Computed values

BEEF-vdW gives SnGeSeTe (space group R3m) a formation energy of -0.27 eV per atom.
HISS gives W$_{2}$Mo (space group Fmmm, #69) a calculated band gap of 0.00 eV.
r²SCAN predicts that AgAlSnTe$_{3}$S (space group P1, #1) has a highest zone-centre vibration of the computed cell of 407.5 cm⁻¹ and an energy of mixing from AgAlSnTe4 and AgAlSnS4 in the I-4 structure of 15.85 meV/atom.
PBEsol predicts that As$_{2}$Te$_{2}$Se (space group P2$_{1}$/m, #11) has a volume of 27.2 Å³ per atom.
HSE06 predicts that zinc telluride (+1.5% shear deformation between [001] and [110]) has a calculated smallest direct gap of 2.183 eV. Experiment gives unstrained ZnTe (F-43m) a band gap of 2.26 eV.
PET-OMAD-S (machine-learned potential) predicts that Cd$_{2}$PbHgSTe$_{3}$ (space group Pm, #6) has a formation energy of -0.29 eV per atom.
SCAN+rVV10 predicts that Mg$_{2}$NbRh$_{4}$In (space group P4/mmm, #123) has a formation energy of -0.67 eV per atom.
SevenNet-l3i5 (machine-learned potential) predicts that Mg$_{2}$Pd$_{3}$Si (space group R$\bar{3}$m, #166) has a formation energy of -0.71 eV per atom.
TPSSh gives Tl$_{3}$SbSe$_{3}$ (space group R3m, #160) a calculated smallest direct gap of 1.387 eV.
HSE06+D3(BJ) predicts that ZrSeS (space group Cm, #8) has a volume of 23.0 Å³ per atom.
HSE06 predicts that TiMoSi (space group Fmmm, #69) has a formation energy of -0.58 eV per atom.
HSE06 predicts that Ca$_{6}$Ge$_{2}$O (space group Fm$\bar{3}$m, #225) has a lowest optical phonon at the zone centre (negative if imaginary) of -66.42 cm⁻¹.
optB88-vdW predicts that Cu$_{10}$InSn (space group C2/m, #12) has a density of states within about 0.4 eV of the Fermi level of 0.277 states/eV per atom.
PBEsol predicts that ordered InAs$_{0.5}$P$_{0.5}$ (space group P4/mmm, #123) has a density of states within about 0.4 eV of the Fermi level of 0.496 states/eV per atom, a highest zone-centre vibration of the computed cell of 219.3 cm⁻¹ and an energy of mixing from InP and InAs in the Fm-3m structure of 12.63 meV/atom.
r²SCAN gives Mg$_{2}$CuGaSe$_{4}$ (space group I$\bar{4}$2m, #121) (uniaxially strained by +2.4% along [110], zero transverse strain) an energy relative to the unstrained cell of 3.988 meV/atom and a uniaxial stress, positive in tension of 2.159 GPa.
PBEsol predicts that Zr3V2CN4 (space group P3m1) has a density of states within about 0.2 eV of the Fermi level of 0.671 states/eV per atom, a spin polarisation near the Fermi level of -6.88 % and a largest spin moment on one atom of 0.198 μB.
r²SCAN gives Fr2K4I4BrCl (space group Cm) a density of 3.700 g/cm³, a mean distance to the nearest neighbour of 3.467 Å, a lattice constant a of 26.62 Å, a lattice constant b of 5.018 Å, a lattice constant c of 8.714 Å and a β of the conventional cell of 109.1 °.
PBEsol gives Y$_{2}$Ir$_{3}$Zn (space group R$\bar{3}$m, #166) a density of states within about 0.2 eV of the Fermi level of 0.685 states/eV per atom, a shear modulus (Hill average) of 66.10 GPa, a Young's modulus (Hill average) of 176.4 GPa, an elastic constant C11 of 295.2 GPa, an elastic constant C12 of 129.0 GPa and an elastic constant C13 of 115.9 GPa.
SOGGA gives ordered InP$_{0.5}$As$_{0.25}$Sb$_{0.25}$ (space group P3m1, #156) a volume of 27.9 Å³ per atom.
HSE06 gives LaCd (space group Cmcm) a bulk modulus of 34 GPa.
r²SCAN+D3(BJ) predicts that chalcopyrite magnesium germanium phosphide has a lowest optical phonon at the zone centre (negative if imaginary) of 112.6 cm⁻¹, a mean electronic relative permittivity of 8.338 and a long-wavelength refractive index (mean over directions) of 2.888.
SCAN+rVV10 gives Zn$_{3}$CoN (space group P4/mmm, #123) (+2% [001] uniaxial strain) a volume of 12.3 Å³ per atom.
HSE06 gives Ba2SrPbPt2O6 (space group Cm) (-1.6% biaxial strain in the (010) plane) an energy relative to the unstrained cell of 5.116 meV/atom and a mean in-plane stress, positive in tension of -3.257 GPa.
HSE06 gives Ga4Al3P3Sb4 (space group R3m) (+2.25% shear strain between [0001] and [1-100]) a calculated smallest direct gap of 0.187 eV, an energy relative to the unstrained cell of 1.467 meV/atom and a shear stress of 0.826 GPa.